First-principles data

Task: estimate the DD-RSH-CAM result for triclinic PbBiVO₅ (space group P1̄).
Answer: calculated width of the largest electronic gap close to E_F 5.075 eV and calculated ε(lowest unoccupied) − ε(highest occupied) 5.075 eV

Q: What does DFT-r2SCAN give for In_Si in orthorhombic barium orthosilicate (1 of 4 replaced)?
A: The calculated width of the largest electronic gap close to E_F is 2.876 eV and the calculated ε(lowest unoccupied) − ε(highest occupied) is 0.234 eV.

Q: What does DFT-HSE06 give for I substituting for S in β-CuCNS (space group R3m) (1 in 8)?
A: The calculated width of the largest electronic gap close to E_F is 1.908 eV, the calculated ε(lowest unoccupied) − ε(highest occupied) is 1.908 eV, the net spin magnetic moment per cell is 1 Bohr magnetons and the largest local magnetic moment (spin contribution) is 0.469 Bohr magnetons.
Experimentally, undoped CuCNS (beta, hexagonal (rhombohedral), R3m) has a band gap of 3.6 eV (powder, UV-visible absorption).

Task: estimate the DFT-HSE06 result for neutral v_Rb in monoclinic RbGeF₂Cl (space group P2₁/m) (40-atom host supercell).
Answer: calculated width of the largest electronic gap close to E_F 4.339 eV and calculated ε(lowest unoccupied) − ε(highest occupied) 0.000 eV